[LDA] In2GaAlN4 in No. 156: average volume per atom = 12.9 A^3/atom
[LDA] GaAlNAs in No. 160: average volume per atom = 15.8 A^3/atom
[GFN1-xTB (tight binding)] NaAg4I5 in No. 139: average volume per atom = 29.2 A^3/atom
[r²SCAN] Ca6SeSTe4 in No. 12: average volume per atom = 29.7 A^3/atom
[OFR2] Ba2CaAl in No. 99: average volume per atom = 42.1 A^3/atom
[PBEsol] Zr4AlSn in No. 97: average volume per atom = 21.3 A^3/atom
[WC] GeSi2 in No. 156, uniaxial [0001] strain of +2.4%: average volume per atom = 21.3 A^3/atom
[LC-ωPBE] Cs2PdH3Cl in Amm2: average volume per atom = 25.6 A^3/atom
[HSE06] Mo2Ag2Cu in No. 107: average volume per atom = 15.2 A^3/atom
[HSE06] CuPt7Ge2 in No. 8: average volume per atom = 15.8 A^3/atom
[SevenNet-0 (machine-learned potential)] Sr2AlO3H in No. 107, under biaxial strain of -3% in the (110) plane: average volume per atom = 12.8 A^3/atom
[r2SCAN+D3(BJ)-ATM] LaH2Br in No. 166, at 4.5 GPa: average volume per atom = 16.9 A^3/atom
[r2SCAN+D3(BJ)] Sb4Te4I3Cl in No. 8: average volume per atom = 35.8 A^3/atom
[PBEsol] ScCuO2 in C2/m (remark: doubtful: it relaxed to a cell whose proportions differ from the given one's by over 8%): average volume per atom = 12.5 A^3/atom [measured: ScCuO2 (P63/mmc): volume = 12.79 Å³/atom (300 K, diffraction)]
[SOGGA] Ca4TeO3 in No. 221: average volume per atom = 19.1 A^3/atom
[r2SCAN+D3(BJ)] PdSnS4 in C2/m: average volume per atom = 20.5 A^3/atom
[r²SCAN] Sc2TiNbGe2 in No. 115: average volume per atom = 18.7 A^3/atom
[r2SCAN+D3(BJ)-ATM] Ba2LaAsO6 in No. 12: average volume per atom = 14.8 A^3/atom
[TM] MgPtCu2 in No. 123: average volume per atom = 13.3 A^3/atom
[r²SCAN] NaLiBe2P2 in No. 164: average volume per atom = 15.6 A^3/atom
[PET-OMAD-S+D3(BJ) (machine-learned potential)] CsKTeBr4I2 in No. 119: average volume per atom = 34.5 A^3/atom
[r2SCAN+D3(BJ)] HfSSe in No. 156: average volume per atom = 23.7 A^3/atom
[HISS] CaAgAuIn in No. 216: average volume per atom = 21.5 A^3/atom
[PBEsol] CoMn in No. 221: average volume per atom = 11.1 A^3/atom
[HSE06] Sc3W2Se in No. 71: average volume per atom = 19.6 A^3/atom
[PBEsol] CuAl2 in No. 10: average volume per atom = 14.2 A^3/atom [measured: CuAl2 (I4/mcm): volume = 14.96 Å³/atom (diffraction)]
[LDA] Ge5SSeTe3 in Cm, -2% biaxial strain in the (001) plane: average volume per atom = 23.2 A^3/atom
[HSEsol] PtNi2Si4 in No. 166: average volume per atom = 13.2 A^3/atom
[LDA] SrC2 in P42/mnm: average volume per atom = 19.4 A^3/atom [measured: SrC2 (I4/mmm): volume = 19.09 Å³/atom (diffraction)]
[PBEsol] Mg2Al3InSe8 in R-3m: average volume per atom = 22.9 A^3/atom
[PET-OMat-S (machine-learned potential)] W2Al in I4/mcm: average volume per atom = 15.6 A^3/atom
[PET-OMat-S (machine-learned potential)] Si3Ge2Sn in P3m1: average volume per atom = 23.8 A^3/atom